Computed values

[MACE-MPA-0+D3(BJ) (machine-learned potential)] α-beryllium iodide: volume = 32 Å³/atom [expt.: volume 34.29 Å³/atom (diffraction)]
[PBE] VTe2 (space group P-3m1): lowest optical phonon at the zone centre (negative if imaginary) = 97.74 cm⁻¹
[PBE+D3(BJ)] ilmenite-type calcium stannate: calculated band gap = 2.8 eV [expt.: band gap 4.4 eV (powder, optical absorption)]
[PBEsol] CuO (cupric oxide), two-dimensional structure: density of states within about 0.2 eV of the Fermi level = 0.435 states/eV per atom
[LAK] Pb₂AlTaO₆ (space group P4/mmm, tetragonal): calculated smallest direct gap = 2.161 eV
[PBEsol] GeSiN₂O (space group P2₁, monoclinic), +1.5% biaxial strain in the (010) plane (remark: without LO-TO splitting): highest zone-center phonon = 973 cm-1
[HSE06] ZrSnTe4, sheet (remark: doubtful: this k-mesh is coarse for a metal): work function = 5.3 eV
[PBE] Be₅Zr (space group P6/mmm, hexagonal): elastic constant C33 = 268.9 GPa, elastic constant C44 = 159.0 GPa, Poisson's ratio (Hill average) = 0.166, longitudinal speed of sound in a polycrystal = 8.666 km/s, transverse speed of sound in a polycrystal = 5.487 km/s, elastic Debye temperature = 823.3 K
[LAK] TiNbSi₂ (space group Cmmm, orthorhombic), -2.4% biaxial strain in the (001) plane: volume = 15 Å³/atom
[PBE] ZnSnO3 (space group Cm): lattice constant a = 13.32 Å, lattice constant b = 3.271 Å, lattice constant c = 6.218 Å, density = 5.842 g/cm³, mean distance to the nearest neighbour = 1.992 Å, β of the conventional cell = 103.1 °
[PBEsol] HgCuTa₂O₆ (space group R32, rhombohedral): density = 10.12 g/cm³, mean distance to the nearest neighbour = 2.054 Å, lattice constant a = 5.368 Å, lattice constant c = 14.24 Å, mean distance from the Hg site to its 3 nearest neighbours = 2.501 Å
[rev-vdW-DF2] PbSnO₂ (space group P4mm, tetragonal): volume = 19 Å³/atom
[PBE] ordered Ge₀.₇₅Sn₀.₂₅O, two-dimensional structure: mean distance to the nearest neighbour = 1.974 Å, height between the outermost atoms = 2.549 Å, lattice constant a = 4.475 Å, lattice constant b = 5.309 Å, mean distance from the Ge site to its 5 nearest neighbours = 2.353 Å
[LDA] NbTi3C4 (space group Pmmm) (remark: doubtful: the k-mesh, or the interpolation on it, may be too coarse): density of states within about 0.2 eV of the Fermi level = 0.248 states/eV per atom
[PBE+D3(BJ)] VSn₂NbTe₈ (space group P2/m, monoclinic): volume = 28 Å³/atom
[r2SCAN] Ca2TiVO6 (space group P4/mmm), at 6 GPa (remark: doubtful): largest spin moment on one atom = 0.721 μB
[PBE] MgSnN₂ (magnesium tin nitride) (space group P3m1, trigonal): volume = 14 Å³/atom
[LDA] Ba₃VO₅ (space group I4/mcm, tetragonal): formation energy = -3.0 eV/atom
[PBEsol+D3(BJ)] Mg6ZnS7 (space group R-3m), +2% uniaxial strain along [0001]: hole mass (harmonic mean over directions) = 0.938 m_e
[PBEsol] bcc iron: elastic Debye temperature = 518.7 K [expt.: Debye temperature 470 K (α (bcc), ferromagnetic)]
[LDA] Li2AuSb (space group F-43m): density of states within about 0.2 eV of the Fermi level = 0.086 states/eV per atom
[CHGNet 0.3.0 (machine-learned potential)] Fe₂CoPd (space group P4/mmm, tetragonal), -1% biaxial strain in the (001) plane: energy relative to the unstrained cell = 0.377 meV/atom, mean in-plane stress, positive in tension = -0.526 GPa
[LDA] In₂GaAlO₆ (space group Cm, monoclinic), -3% biaxial strain in the (001) plane, other dimensions held: calculated band gap = 1.9 eV
[PBEsol] calcite-type gallium borate (space group R3̄c, rhombohedral), +1% biaxial strain in the (0001) plane: strain normal to the (0001) plane = -0.779 %
[GLLB-SC] ScGeBi₃Te₇ (space group P3m1, trigonal): hole mass (harmonic mean over directions) = 0.321 m_e
[PBEsol] HgCaOSe (space group P3m1, trigonal): volume = 23 Å³/atom
[MACE-MPA-0 (machine-learned potential)] Sc₂InGaO₆ (space group P3̄m1, trigonal): volume = 13 Å³/atom
[SevenNet-l3i5 (machine-learned potential)] alpha-cristobalite SiO2 (space group P41212), at 4 GPa: volume = 13 Å³/atom [expt.: SiO2 (P41212) at ambient pressure: volume 14.11 Å³/atom (10 K, diffraction)]
[LDA] 1T-titanium diselenide, -0.8% biaxial strain in the (0001) plane: volume = 20 Å³/atom [expt.: unstrained TiSe2 (P-3m1): volume 21.60 Å³/atom (diffraction)]
[PET-OMAD-S (machine-learned potential)] Sc2InN3 (space group Immm), +2.4% biaxial strain in the (001) plane, other dimensions held: energy relative to the unstrained cell = 18.31 meV/atom, mean in-plane stress, positive in tension = 10.00 GPa
[PBE] Hf₃NbN₄ (space group C2/m, monoclinic), -2.4% biaxial strain in the (010) plane: density of states within about 0.2 eV of the Fermi level = 0.326 states/eV per atom, energy relative to the unstrained cell = 22.82 meV/atom, mean in-plane stress, positive in tension = -13.44 GPa
[LDA] ordered PdGe₀.₂₅Si₀.₇₅ (space group P2₁/m, monoclinic) (remark: doubtful: it includes the strain energy of another functional's geometry): formation energy = -0.6 eV/atom